{"compound": "vanadium(IV) oxide (VO2)", "space_group": "#141", "system": "pressure: 3 GPa", "method": "r2SCAN meta-GGA", "magnetic moment [μB per atom]": 0.33}
{"compound": "zincite (zinc(II) oxide)", "method": "r2SCAN meta-GGA", "volume [Å³ per atom]": 11.9, "experiment": "volume 11.90 Å³/atom (298 K, diffraction)"}
{"compound": "GeSi4C4Sn", "space_group": "#160", "method": "rev-vdW-DF2", "formation energy [eV per atom]": -0.07}
{"compound": "sodium cadmium bromide (Na6CdBr8)", "space_group": "#225", "system": "in the unit cell of Na6CdCl8", "method": "HSE06 hybrid DFT", "theoretical band gap [eV]": 4.62}
{"compound": "wurtzite indium(III) nitride", "space_group": "#186", "method": "r2SCAN meta-GGA", "bulk modulus [GPa]": 138, "experiment": "bulk modulus 139 GPa (wurtzite, from measured elastic constants)"}
{"compound": "BaSrTi2O6", "space_group": "R3m", "system": "-3% biaxial strain in the (0001) plane", "method": "DFT (PBE)", "strain normal to the (0001) plane [%]": 1.323}
{"compound": "MnLa2N2Cl2", "space_group": "#139", "method": "MACE-MPA-0 (machine-learned potential)", "remark": "doubtful: it relaxed to a cell whose proportions differ from the given one's by over 8%", "elastic constant C44 [GPa]": 15.20, "Poisson's ratio (Hill average)": 0.218, "longitudinal speed of sound in a polycrystal [km/s]": 3.757, "transverse speed of sound in a polycrystal [km/s]": 2.256, "elastic Debye temperature [K]": 276.2}
{"compound": "RhCo", "space_group": "R-3m", "system": "+1% uniaxial strain along [1-100]", "method": "CHGNet 0.3.0 (machine-learned potential)", "energy relative to the unstrained cell [meV/atom]": 0.594, "uniaxial stress, positive in tension [GPa]": 1.573}
{"compound": "hafnium zirconium titanium oxide (Hf2ZrTiO8)", "space_group": "#21", "system": "+1.6% uniaxial deformation along [001]", "method": "DFT (PBEsol)", "theoretical smallest direct gap [eV]": 3.013}
{"compound": "ZrTe5", "space_group": "Cmcm", "system": "+1% uniaxial strain along [100]", "method": "PET-OMat-S+D3(BJ) (machine-learned potential)", "volume [Å³ per atom]": 32.2}
{"compound": "ordered Ge0.1Si0.9", "space_group": "#82", "system": "under biaxial strain of -2.4% in the (001) plane", "method": "GW (G₀W₀@PBE)", "theoretical band gap [eV]": 0.75}
{"compound": "ordered Ge0.5Si2.5N4", "space_group": "#6", "method": "PBE0", "theoretical band gap [eV]": 6.38}
{"compound": "titanium niobium germanide (TiNbGe2)", "space_group": "#166", "method": "SevenNet-l3i5 (machine-learned potential)", "lowest optical phonon at the zone centre (negative if imaginary) [cm⁻¹]": 145.5}
{"compound": "cobalt nickel silicide (Co2NiSi6)", "space_group": "#164", "method": "GFN1-xTB (tight binding)", "volume [Å³ per atom]": 14.0}
{"compound": "SnSi2GeO8", "space_group": "P2", "method": "DFT (PBEsol)", "lattice constant a [Å]": 4.333, "lattice constant b [Å]": 5.280, "lattice constant c [Å]": 4.781, "density [g/cm³]": 5.704, "mean distance to the nearest neighbour [Å]": 1.797, "β of the conventional cell [°]": 91.57}
{"compound": "indium(II) selenide (InSe)", "system": "isolated sheet", "method": "DFT (PBE)", "formation energy [eV per atom]": -0.52}